Simulation summary

Within WC, CeSn3 in Pm-3m is found to have a calculated band gap of 0.00 eV. In experiments on CeSn3 (Pm-3m), the band gap is 0 eV (a metal, no gap).

Within r2SCANh, delafossite ScCuO2 in R-3m (at 3 GPa) is found to have a calculated band gap of 3.30 eV. Experimentally, ScCuO2 (3-layer polytype, R-3m) at ambient pressure has an optical gap of 3.88 eV (powder, UV-vis absorption spectra).

Within B3PW91, CdI2-type hafnium diselenide (+0.75% shear strain between [11-20] and [0001]) (remark: doubtful: the step to a band edge, which was taken from another method's bands, may not hold here) is found to have a calculated band gap of 1.43 eV. Experiment gives unstrained HfSe2 (1T octahedral layered, P-3m1) a band gap of 1.13 eV.

Within HSE06@PBE, Cs4Au6S5 in P31m is found to have a calculated band gap of 3.14 eV.

Within PBE, MgZn3B in P6/mmm (at 6 GPa) is found to have a calculated band gap of 0.00 eV.

Ga4TeSe3 in P3m1 (-3% biaxial strain in the (0001) plane, other dimensions held) was studied in LDA, where its calculated band gap equals 0.27 eV.

Within HSE06, Pb2TiSnO6 in P4/mmm (P4/mmm order with 33% unlike pairs) is found to have a calculated band gap of 3.06 eV.

Al3BSb2As2 in Pmm2 was studied in HSE06 (remark: doubtful: the step to a band edge, which was taken from another method's bands, may not hold here), where its calculated band gap equals 0.63 eV.

h-boron nitride in P6_3/mmc (-3% uniaxial strain along [11-20], other dimensions held) was studied in PBE0@PBE (remark: doubtful: the step to a band edge, which was taken from another method's bands, may not hold here), where its calculated band gap equals 5.64 eV. In experiments on unstrained BN (hexagonal, P63/mmc), the band gap is 6.4 eV (approximate).

CuNi4FeS8 in F-43m was studied in LAK, where its calculated band gap equals 0.00 eV.

Within LDA, Ga2TeSe in P-6m2 (-1% uniaxial strain along [1-100]) (remark: doubtful: the gap is so narrow that the bands may be crossed or inverted) is found to have a calculated band gap of 0.02 eV. Experiment gives GaTe0.5Se0.5 (alloy, monoclinic, C2/m) a band gap of 1.8 eV (nanostructure, photoluminescence).

Within AM05, bronze-phase titania is found to have a calculated band gap of 2.84 eV. Experimentally, it has a band gap of 3.0 eV (TiO2 (B), n-type).

NaAsTe2 in P4/mbm (at 3 GPa) was studied in SCAN, where its calculated band gap equals 0.00 eV.

FeCoPtRh in Pmmm (on the lattice of FeCoPtNi) was studied in BLYP, where its calculated band gap equals 0.00 eV.

GeSi5C6 in P3m1 (on the lattice of PbSi5C6) was studied in PBE, where its calculated band gap equals 1.71 eV.

Within HSE03, In2GaAlO6 in R3 is found to have a calculated band gap of 3.53 eV.

Within GW (G₀W₀@LDA), 2H-molybdenum ditelluride (+2% biaxial strain in the (0001) plane, other dimensions held) is found to have a calculated band gap of 0.95 eV. Experimentally, unstrained MoTe2 (P63/mmc) has a band gap of 1.0 eV (single crystal, resistivity versus temperature).

Co3NiSi8 in I4/mmm (+2.25% biaxial strain in the (001) plane, other dimensions held) was studied in PBEsol, where its calculated band gap equals 0.00 eV.

HfSn3O8 in P-4m2 (on the lattice of HfZr3O8) was studied in mBJ, where its calculated band gap equals 2.76 eV.

Sn8Se7Te in C2/m was studied in r2SCAN, where its calculated band gap equals 0.00 eV.

BaHfPCl in R3m was studied in r2SCAN+rVV10, where its calculated band gap equals 0.00 eV.

Fe2Ga in Cmmm (at 9 GPa) was studied in PBEsol, where its calculated band gap equals 0.00 eV.

Within GW (G₀W₀@PBE), tetragonal PTO in P4mm is found to have a calculated band gap of 3.49 eV.

Within revPBE, Ti5SnN6 in C2/m is found to have a calculated band gap of 0.00 eV.

In4S5Se in C2 was studied in HSE06@PBE (remark: doubtful: the step to a band edge, which was taken from another method's bands, may not hold here), where its calculated band gap equals 0.77 eV.

face-centered cubic ruthenium metal was studied in WC+SOC, where its calculated band gap equals 0.00 eV. As measured, Ru (hexagonal, P63/mmc) has a band gap of 0 eV (a metal, no gap).

ScInN2 in C2/m was studied in LDA, where its calculated band gap equals 1.40 eV.

Within LDA, rutile zinc difluoride (+2.4% biaxial strain in the (001) plane, other dimensions held) is found to have a calculated band gap of 3.11 eV. When unstrained ZnF2 (P42/mnm) is measured, the band gap is 7.0 eV.

Within TPSS, MoSiC2 in R3m (+2.4% biaxial strain in the (10-10) plane) is found to have a calculated band gap of 0.00 eV.

Within HSE06, Ba2TiSnO6 in Fm-3m is found to have a calculated band gap of 4.48 eV.

Li4YTaO6 in C2 (+2.4% uniaxial strain along [100]) was studied in PBEsol, where its calculated band gap equals 3.96 eV.

Within PBE, Pb2O3 in P21/c is found to have a calculated band gap of 1.14 eV.